Simulation summary

When Mg3P2O8 (P21/c) is measured, the volume is 12.24 Å³/atom (296 K, diffraction). We ran PET-MAD-S 1.6 (machine-learned potential) on farringtonite (Mg$_{3}$P$_{2}$O$_{8}$) and found that its V/N is 12.2 Å^3/atom. We ran GGA-PBE on Li$_{2}$PdIn (F-43m) (+1.5% strain applied along the [111] axis) and found that its DOS within ~0.2 eV of E$_{F}$ is 0.370 states/eV per atom and its average v$_{F}$ is 8.858 10⁵ m/s. When Hg (P6/mmm) (-1.6% strain applied along the [0001] axis) is calculated with GGA-PBE (remark: doubtful), the DOS within ~0.2 eV of E$_{F}$ is 0.146 states/eV per atom. When ordered In$_{0.875}$Ga$_{0.125}$ (Cmmm) (-0.75% strain applied along the [100] axis) is calculated with PET-OMat-S (machine-learned potential), the energy relative to the unstrained structure is 0.069 meV atom⁻¹ and the uniaxial stress σ (positive in tension) is -0.113 GPa. When Cs$_{4}$InNbBr$_{12}$ (R-3m) is calculated with DFT-LDA (remark: doubtful: it includes the strain energy of another functional's geometry), the ΔH$_{f}$ is -1.58 eV/atom. When CeOSe (F-43m) (on the lattice of CeOS) is calculated with GGA-PBEsol, the mean nearest-neighbour (NN) spacing is 2.605 Å and the average distance from the Se site to its 4 nearest neighbors is 2.605 Å. We ran GGA-PBEsol on Cu$_{2}$GaAlO$_{4}$ (P-3m1) and found that its C$_{33}$ is 539.1 GPa and its C$_{44}$ is 33.55 GPa. Experimentally, HgAl2Se4 (I-4) at ambient pressure has a volume of 24.99 Å³/atom (diffraction). When defect chalcopyrite HgAl$_{2}$Se$_{4}$ (at a pressure of 2 GPa) is calculated with GGA-PBEsol, the V/N is 24.1 Å^3/atom.